First-principles data

| Crystal | Symmetry | Case | Functional | Remark | Result | lab value |
|---|---|---|---|---|---|---|
| 4H-tin disulfide | - | +1.8% shear, axes [0001] and [1-100] | rVV10 | - | E_strained − E_unstrained 0.242 meV per atom; shear stress 0.179 GPa | - |
| Fr2CsK3Br6 | C2/m | - | r2SCAN+D4+SOC | doubtful: it includes the strain energy of another functional's geometry | formation energy -2.10 eV atom⁻¹ | - |
| tetragonal ScPt₅P (scandium platinum phosphide) | P4/mmm, No. 123 | - | r2SCAN meta-GGA | - | mean atomic volume 15.5 Å³ per atom | - |
| tetragonal Hf-Cu-In compound Hf₂CuIn | P4/mmm, No. 123 | - | HSE06 hybrid DFT | - | mean atomic volume 19.3 Å³ per atom | - |
| tetragonal LiTlS₂ (lithium thallium sulfide) | P-4m2, No. 115 | - | PBEsol+D3(BJ) | - | formation energy -0.73 eV atom⁻¹ | - |
| 1T-vanadium diselenide | - | biaxially strained by -0.8% in the (0001) plane | DFT-LDA | doubtful | mean atomic volume 18.4 Å³ per atom | - |
| CsYIn2I4Br2 | P1 | +2% uniaxial strain along [001] | GGA-PBEsol | - | c-axis lattice parameter 8.826 Å; density 4.161 g/cm^3; average nearest-neighbor distance 3.039 Å; d_max from In to its first coordination shell 3.429 Å; average lateral strain -0.618 % | - |
| Ni2AgAl3 | P4/mmm | - | PET-OMat-S (machine-learned potential) | without LO-TO splitting | highest phonon wavenumber at q = 0 (without LO–TO splitting) 337 1/cm | - |
| orthorhombic GaCuSeTe | I2₁2₁2₁, No. 24 | biaxially strained by +2.4% in the (100) plane | HSE06 hybrid DFT | - | computed VBM–CBM gap 1.04 eV | GaCuSeTe (I-42d): band gap 1.5 eV (film, optical transmittance and reflectance) |
| Sr8Pt2PdAu | P-1 | - | GGA-PBEsol | - | polycrystalline longitudinal sound velocity 2.358 km/s; speed of sound (shear waves, polycrystal) 1.214 km/s; Debye temperature (elastic) 120.1 K | - |
| Mo2Ru3Al | Cmmm | - | SevenNet-l3i5 (machine-learned potential) | without LO-TO splitting | highest phonon wavenumber at q = 0 (without LO–TO splitting) 237 1/cm | - |
| tetragonal SnCdGe₂As₄ | I-4, No. 82 | - | vdW-DF3-opt1 | doubtful: the cell and its end members may not have kept one structure | E_mix (ref. CdGeAs₂ and SnGeAs₂, both I-42d) 36.17 meV per atom | - |